DFT results

- In2GaAl2P5 (space group Imm2): PET-OMat-S (machine-learned potential) (remark: without LO-TO splitting) highest Γ-point phonon frequency 427 cm-1
- orthorhombic RuNbO4 (space group Cmmm, orthorhombic): MACE-MPA-0 (machine-learned potential) (remark: without LO-TO splitting) highest Γ-point phonon frequency 609 cm-1
- cubic OsGe (space group P213, cubic), fixed OsSi cell: DFT-r2SCAN (remark: without LO-TO splitting) highest Γ-point phonon frequency 339 cm-1
- hexagonal HfN (space group P63/mmc, hexagonal), -1.6% axial strain in the [0001] direction: DFT-r2SCAN (remark: without LO-TO splitting) highest Γ-point phonon frequency 689 cm-1
- orthorhombic ScCuSTe (space group Pmm2, orthorhombic), -3% axial strain in the [001] direction: DFT-PBEsol (remark: without LO-TO splitting) highest Γ-point phonon frequency 392 cm-1
- cubic KTaO3, uniaxial strain ∥ [110]: +3%, transverse dimensions constant: DFT-PBEsol (remark: without LO-TO splitting) highest Γ-point phonon frequency 518 cm-1 [measured: unstrained KTaO3 (Pm-3m): highest zone-centre phonon 546 cm⁻¹ (single crystal, 300 K, hyper-Raman scattering)]
- GeSi7 (space group Cm), at 1.5 GPa: Tersoff (force field) (remark: without LO-TO splitting) highest Γ-point phonon frequency 541 cm-1
- Li2MnN2 (space group P-3m1), -0.75% uniaxial strain along [1-100]: DFT-PBEsol (remark: without LO-TO splitting) highest Γ-point phonon frequency 679 cm-1
- Sc3TiN4 (space group Pm-3m): PET-OMAD-S (machine-learned potential) (remark: without LO-TO splitting) highest Γ-point phonon frequency 586 cm-1
- orthorhombic BiSbS2I2 (space group Pmn21, orthorhombic), +1.5% axial strain in the [100] direction: SevenNet-0+D3(BJ) (machine-learned potential) (remark: without LO-TO splitting) highest Γ-point phonon frequency 282 cm-1
- rhombohedral CdInAlO4 (space group R3m, rhombohedral), +0.75% (0001) biaxial strain: DFT-PBEsol (remark: without LO-TO splitting) highest Γ-point phonon frequency 676 cm-1
- MnSn2 (space group I4/mcm): DFT-PBE (remark: without LO-TO splitting) highest Γ-point phonon frequency 211 cm-1
- trigonal NiZnSn2 (space group P-3m1, trigonal): DFT-PBEsol (remark: without LO-TO splitting) highest Γ-point phonon frequency 236 cm-1
- ScGaGeSiO7 (space group P1), -3% biaxial strain in the (001) plane: DFT-r2SCAN (remark: without LO-TO splitting) highest Γ-point phonon frequency 1065 cm-1
- tetragonal Ni6SbS2 (space group I4mm, tetragonal): PET-OMat-S (machine-learned potential) (remark: without LO-TO splitting) highest Γ-point phonon frequency 422 cm-1
- tetragonal ZnGeAl (space group P4mm, tetragonal): PET-MAD-S 1.6 (machine-learned potential) (remark: without LO-TO splitting) highest Γ-point phonon frequency 287 cm-1